Computed values

PBE+D3 predicts that Al2AsSb (R3m) ((0001) biaxial strain, ε = -1.6%) has a volume of 25.7 Å³/atom.
MACE-MPA-0+D3(BJ) (machine-learned potential) predicts that BaO2STi (Pmm2) ((010) biaxial strain, ε = -0.8%) has a volume of 17.3 Å³/atom.
DFT-PBE gives AlGaP2 (P3m1) (-1% biaxial strain in the (0001) plane) a volume of 20.5 Å³/atom.
DFT-PBE gives Ni2Pd (Immm) (ferromagnetic (110) sheets with alternating magnetization) a volume of 12.4 Å³/atom.
DFT-PBEsol gives O4SiSn (P2) a volume of 14.8 Å³/atom.
AM05 gives Ni2VSb (Fm-3m) a volume of 13.3 Å³/atom.
DFT (LDA) predicts that CdO3Sn2 (Cmme) has a volume of 16.4 Å³/atom.
PET-MAD-S 1.6 (machine-learned potential) predicts that γ''-FeN ((001) biaxial strain, ε = -1.2%) has a volume of 9.1 Å³/atom. Experiment gives unstrained FeN (F-43m) a volume of 9.99 Å³/atom (diffraction).
MACE-MPA-0 (machine-learned potential) predicts that HfN (P63/mmc) has a volume of 12.0 Å³/atom. Experiment gives HfN (Fm-3m) a volume of 11.53 Å³/atom (diffraction).
DFT (r2SCAN) predicts that cubic CTi has a volume of 10.2 Å³/atom. Measurements on CTi (Fm-3m) find a volume of 10.13 Å³/atom (diffraction).
PBE+D3(BJ) gives In2SeTe (R3m) (P = 4 GPa) a volume of 28.7 Å³/atom.
PBE+D3(BJ) gives Mo2S3Se5W2 (P3m1) ((0001) biaxial strain, ε = -2%) a volume of 18.2 Å³/atom.
MACE-MPA-0 (machine-learned potential) gives AlV (P-6m2) ((0001) biaxial strain, ε = -0.75%) a volume of 14.4 Å³/atom.
MACE-MPA-0 (machine-learned potential) predicts that B2Co3Hf (P6/mmm) has a volume of 10.1 Å³/atom. Experimentally, it has a volume of 10.27 Å³/atom (diffraction).
DFT (LDA) predicts that ClILi2 (R-3m) ((10-10) biaxial strain, ε = -3.6%) has a volume of 19.1 Å³/atom.
DFT-PBEsol predicts that As3Ga2In (Imm2) (P = 1 GPa) has a volume of 24.0 Å³/atom.
DFT-PBE gives Ba2LaCu3O7 (Pmmm) (+3% biaxial strain in the (001) plane) a volume of 14.8 Å³/atom.
MACE-MPA-0 (machine-learned potential) gives rock-salt InSb (Fm-3m) a volume of 28.6 Å³/atom. As measured, InSb (F-43m) has a volume of 33.85 Å³/atom (diffraction).
PBE+U predicts that Cu3O12ScV4 (C2/m) has a volume of 10.1 Å³/atom.
DFT-PBEsol predicts that O8Sn3Zn2 (C2/m) has a volume of 12.4 Å³/atom.
PET-OMAD-S+D3(BJ) (machine-learned potential) gives rhombohedral Sb2Se3 (R-3m) a volume of 24.8 Å³/atom. Experimentally, Sb2Se3 (Pnma) has a volume of 26.92 Å³/atom (diffraction).
DFT-PBE predicts that Fe3O4 (F-43m) has a volume of 10.8 Å³/atom. In experiments on it, the volume is 10.56 Å³/atom (diffraction).
DFT (r2SCAN) predicts that P2TaV (C2) ((001) biaxial strain, ε = -1%) has a volume of 14.4 Å³/atom.
TPSS predicts that rock-salt TiN (Fm-3m) has a volume of 9.6 Å³/atom. Experiment gives it a volume of 9.51 Å³/atom (diffraction).